Calculated properties

trigonal yttrium oxyfluoride / DFT-PBEsol / cell volume per atom: 13 Å3/atom; vs experiment: volume = 13.10 Å³/atom (diffraction)
In2GaScAs4 (P3m1) / MACE-MPA-0+D3(BJ) (machine-learned potential) / ΔHf: -0.3 eV/atom
Ge3Si (P-6m2), +1.5% uniaxial strain along [0001] / DFT-r2SCAN / mean strain normal to the load axis: -0.183 %
hexagonal MoTaS₄ (#187) / PBE+D3(BJ) / crystal density: 6.216 g cm⁻³ / average nearest-neighbor distance: 2.434 angstrom / unit-cell parameter a: 3.228 angstrom / lattice parameter c: 11.99 angstrom / mean bond length between the Ta site and its 6 nearest neighbours: 2.452 angstrom
tetragonal RuNiGe₂ (#123), biaxially strained by +3% in the (001) plane / DFT-PBEsol / N(E) within ~0.2 eV of EF: 0.616 states/eV per atom
Cs2TaNbO6 (Fm-3m) / LAK / ΔHf: -2.6 eV/atom
orthorhombic RuCS (#31), biaxially strained by -3.6% in the (100) plane / DFT-PBE / maximum first-shell bond length around sulfur: 1.718 angstrom / ε⊥ (normal to the (100) plane): 3.049 %
B1 hafnium nitride / DFT-r2SCAN / N(E) within ~0.2 eV of EF: 0.293 states/eV per atom / avg. Fermi velocity vF: 11.21 10⁵ m/s / GH: 170.9 GPa / E_VRH: 429.1 GPa / C11: 630.4 GPa / C12: 122.8 GPa; vs experiment: shear modulus = 202 GPa (cubic), Young's modulus = 530 GPa (fcc), C11 = 679 GPa (rock salt), C12 = 119 GPa (295 K, neutron scattering)
Ga5AlN6 (Cm) / revPBE / calculated smallest valence-to-conduction band gap at the same k-point: 2.035 eV
tetragonal Sr₂SnRuO₆ (#87) / DFT-PBEsol / N(E) within ~0.2 eV of EF: 0.488 states/eV per atom / spin polarisation of the electronic states near the Fermi level: -99.72 % / highest spin magnetic moment among all atomic sites: 1.054 Bohr magnetons
cubic VMn₂Sn (#225) / WC / calculated energy band gap: 0.0 eV
monoclinic Sc₂In₃GaN₆ (#8) / PET-OMat-S (machine-learned potential) / ΔHf: -0.5 eV/atom
hexagonal yttrium orthoaluminate (#194) / DFT-PBE / calculated energy band gap: 3.6 eV
trigonal TiSi₃O₈ (#156), biaxially strained by +4.5% in the (10-10) plane / DFT (LDA) / direction-averaged hole mass mh (harmonic mean): 1.379 m_e
SiO2 (Pna21), +1.2% uniaxial strain along [001] / DFT-HSE06 / calculated energy band gap: 7.5 eV; vs experiment: unstrained SiO2 (quartz, P3121): band gap = 9.0 eV (approximate)
orthorhombic TiPtSi (#62) / DFT-PBEsol / cell volume per atom: 15 Å3/atom
cubic aluminum phosphide (#205) / MACE-MPA-0 (machine-learned potential) / B0: 83 GPa; vs experiment: AlP (F-43m): bulk modulus = 95 GPa
cubic bismuth monoiodide (#216) / r2SCAN+D3(BJ) / N(E) within ~0.2 eV of EF: 1.243 states/eV per atom / avg. Fermi velocity vF: 3.658 10⁵ m/s / energy relative to the C2/m phase: 1046 meV atom⁻¹
monoclinic Rb₂N₂O₃Se₂S (#6), biaxially strained by -0.8% in the (001) plane / HSE06@PBE / calculated energy band gap: 2.0 eV
hexagonal VTaSe₄ (#187), in the ferromagnetic phase / DFT-PBE / magnetic moment per atom: 0.2 μB/atom
tetragonal hafnia (#137), at 8 GPa / DFT-HSE06 / calculated smallest valence-to-conduction band gap at the same k-point: 6.366 eV; vs experiment: HfO2 (monoclinic, P21/c) at ambient pressure: smallest direct gap = 5.61 eV (powder, 300 K, diffuse reflectance)
monoclinic Hf₃CN₂ (#12), biaxially strained by -3% in the (001) plane / WC / N(E) within ~0.4 eV of EF: 0.243 states/eV per atom
hexagonal boron phosphide (#194), uniaxial [1-100] strain of -1% / DFT (LDA) / cell volume per atom: 15 Å3/atom; vs experiment: unstrained BP (F-43m): volume = 11.68 Å³/atom (diffraction)
trigonal Sn₃Pb₃C₄Ge₂ (#156) / DFT-r2SCAN / N(E) within ~0.4 eV of EF: 0.202 states/eV per atom
ordered MoS₁.₅Se₀.₅, 2D form, both in-plane lattice constants changed by +2% / SCAN / direction-averaged hole mass mh (harmonic mean): 1.964 m_e / strain energy Es: 12.11 meV atom⁻¹ / mean normal membrane stress (tension positive): 3.091 N/m
rhombohedral ordered In₀.₅GaAl₀.₅O₃ (#146) / DFT (LDA) (remark: doubtful: it includes the strain energy of another functional's geometry) / ΔHf: -2.4 eV/atom
tetragonal MgAlLuO₄ (#107) / SevenNet-0 (machine-learned potential) / ΔHf: -2.4 eV/atom
tetragonal KAgIn₂S₄ (#82) / DFT-PBE / calculated energy band gap: 0.9 eV
MnGa2O4 (Fd-3m), -1.5% uniaxial strain along [110] / DFT-PBEsol / calculated energy band gap: 0.9 eV
SrHfO3 (P4/mbm) / MS2 (remark: doubtful: it includes the strain energy of another functional's geometry) / ΔHf: -3.6 eV/atom; vs experiment: SrHfO3 (Pnma): formation enthalpy = -426.26 kcal/mol (298 K)
hexagonal Li₂MgPb (#194), +2.4% biaxial strain in (10-10), no Poisson relaxation / DFT-HSE06 / calculated energy band gap: 0.0 eV
γ-Y2Si2O7 (P21/c), -2.25% biaxial strain in the (001) plane / PET-OMat-S (machine-learned potential) / strain energy Es: 9.308 meV atom⁻¹ / average in-plane stress (tensile positive): -5.058 GPa